Simulation summary

compound, symmetry, case, functional, remark, result, experiment
AgCdCuSe4Sn, I-4, "neutral Cu monovacancy, Cu-rich conditions", r²SCAN, -, defect formation energy 0.7 eV, -
Ba15Cu32O32Sn(100) surface, I-4m2, -, r²SCAN, may be polar, surface energy 0.7 J/m2, -
V3Mo2B6, Cmmm, -, r²SCAN, -, net moment 0.0 μB/atom, -
In16Nb15O48Pt, R3, -, r2SCAN+rVV10, -, volume 16 Å³/atom, -
3R-S2Ta, -, "scheme: MBD-FI, parts: layers", the tool for HSE06 with many-body dispersion, -, exfoliation energy in HSE06 without a dispersion term -3.2 meV/Å², -
La5RuTe4(100) surface, I4/m, -, r²SCAN, -, surface energy 0.6 J/m2, -
As8Ga9N(1-11) surface, P1, -, r²SCAN, may be polar, surface energy 0.8 J/m2, -
HfIr2, Cmmm, -, r²SCAN, -, energy of formation -0.9 eV/atom, -
LuScO3, Ibca, -, r2SCAN+rVV10, -, energy of formation -3.9 eV/atom, -
CaO4W, I41/a, -, r2SCAN+U, -, volume 13 Å³/atom, volume = 13.03 Å³/atom (diffraction)
AgCu2PSe4, P-42m, -, HSE06, -, calculated least direct gap 1.64 eV; calculated band gap with spin-orbit coupling 1.64 eV; density 3.95 g/cm³; energy above competing phases 104 meV/atom, -
AlGa3P4, I-42m, -, r²SCAN, no self-trapped carrier was found, hole self-trapping energy 0.00 eV, -
PrPt2Si, Pnma, -, r²SCAN, -, volume 19 Å³/atom, -
Al2CTe, I-42d, P interstitial, "the study of a defect (r2SCAN, against HSE06's band edges)", -, "defect's formation energy in mid-gap, under the growth that favours it 3.92 eV; interstitial's formation energy in mid-gap, from its element 2.81 eV", -
As2Ba5O2, Ima2, -, r2SCAN+rVV10, -, shear modulus 17 GPa; Young's modulus 46 GPa, -
HfVB4, P6/mmm, -, r²SCAN, -, volume 9 Å³/atom, -